DFT results

Sr2TiNbO6 [P4/mmm] was studied in DFT-PBE, where its DOS near E<sub>F</sub> (about ±0.2 eV) equals 0.224 states/eV per atom.
SrHfSi₃O₉ [P6̄c2, no. 188] was studied in DFT-r2SCAN, where its electron effective mass equals 0.52 mₑ.
Within TPSS, antiperovskite Cr<sub>3</sub>GaN is found to have a DOS near E<sub>F</sub> (about ±0.2 eV) of 1.010 states/eV per atom.
monoclinic SnGeS<sub>2</sub> [Cm] was studied in MACE-MPA-0 (machine-learned potential), where its polycrystalline shear modulus in the Voigt-Reuss-Hill approximation equals 14.27 GPa, its E<sub>Hill</sub> equals 37.67 GPa, its Hill-averaged Poisson ratio equals 0.320, its polycrystalline longitudinal elastic wave velocity v<sub>l</sub> equals 3.434 km/s, its transverse acoustic velocity v<sub>T</sub> in polycrystalline form equals 1.768 km/s and its Debye temperature from elastic constants equals 206.6 K.
Within DFT (LDA), SnTe [Pnma] is found to have a mean atomic volume of 30.4 Å^3/atom. Experimentally, SnTe (Fm-3m) has a volume of 31.55 Å³/atom (diffraction).
orthorhombic Li<sub>2</sub>NiO<sub>2</sub> [Immm] was studied in DFT-r2SCAN, where its mean atomic volume equals 9.2 Å^3/atom. Measurements on it find a volume of 9.39 Å³/atom (diffraction).
Within DFT-HSE06, Zr2Br3Cl5 [P1] (-2% biaxial strain in the (001) plane) is found to have a calculated band gap of 4.21 eV.
Ag2Mn2TeO6 [C2/m] was studied in PBE+U, where its max. atomic spin moment m<sub>s</sub> equals 4.610 μB.
trigonal Co<sub>3</sub>Pt<sub>4</sub>Sn<sub>4</sub> [P3m1] was studied in SevenNet-0 (machine-learned potential), where its mean atomic volume equals 16.8 Å^3/atom.
Within GFN1-xTB (tight binding), trigonal Nb<sub>2</sub>S<sub>3</sub>Se [P3m1] (+2% biaxial strain in the (0001) plane) is found to have a DOS near E<sub>F</sub> (about ±0.2 eV) of 1.556 states/eV per atom, an elastic strain energy of 5.268 meV per atom and an avg. in-plane stress (+ = tension) of 2.222 GPa.
TaVCSi [R3m] (+2.25% biaxial strain in the (0001) plane) was studied in LDA (VWN), where its DOS near E<sub>F</sub> (about ±0.2 eV) equals 0.842 states/eV per atom and its ⟨v<sub>F</sub>⟩ equals 3.591 10⁵ m/s.
Hf2CH [R-3m] was studied in DFT-r2SCAN (remark: doubtful: it includes the strain energy of another functional's geometry), where its ΔE<sub>f</sub> equals -0.77 eV per atom.
Pb2SSe [P21/m] was studied in MACE-MPA-0 (machine-learned potential), where its lowest zone-centre optic mode frequency (negative when imaginary) equals 22.96 cm⁻¹.
Within PW91, tetragonal Pb<sub>2</sub>ScTaO<sub>6</sub> [P4/mmm] is found to have a calculated band gap of 2.06 eV.
orthorhombic In<sub>2</sub>PSb [Pmn2<sub>1</sub>] was studied in PET-MAD-S 1.6 (machine-learned potential) (remark: without LO-TO splitting), where its highest-frequency Γ mode without LO–TO splitting equals 308 cm⁻¹.
Within DFT-PBE, rhombohedral BaAu<sub>4</sub>Bi<sub>2</sub> [R-3m] is found to have a crystal density of 11.35 g/cm^3, an average nearest-neighbor distance of 2.975 Å, an a-axis lattice constant of 4.930 Å, a unit cell dimension c of 28.02 Å and a mean distance between the bismuth site and the 4 closest atoms of 2.906 Å.